Computed values

We ran PBEsol on Sr₂SeSO₂ [Cc] (+1% biaxial strain in the (001) plane) and found that its calculated smallest direct gap is 1.182 eV.
We ran PBEsol on Pb₂HfBa₃O₉ [Amm2] and found that its calculated smallest direct gap is 0.369 eV.
We ran HSE06 on Nb₂Al₂Pb₃BaO₁₂ [I4mm] and found that its calculated smallest direct gap is 2.114 eV.
When Pb2HfTiO6 [Imm2] is calculated with HSE06, the calculated smallest direct gap is 4.253 eV.
We ran HSE06 on rock-salt GeTe and found that its calculated smallest direct gap is 0.290 eV.
When Sn₂LaLiO₆ [Fm3̄m] is calculated with r2SCAN+D3(BJ), the calculated smallest direct gap is 2.207 eV.
We ran GW (G0W0 from LDA) on cubic ZrO₂ (at 9 GPa) and found that its calculated smallest direct gap is 5.513 eV. In experiments on ZrO2 (monoclinic, P21/c) at ambient pressure, the smallest direct gap is 5.3 eV (electron energy loss spectroscopy).
When Al₂InSc₄N₇ [R3m] (+1.5% uniaxial strain along [1-100]) is calculated with LDA, the calculated smallest direct gap is 1.521 eV.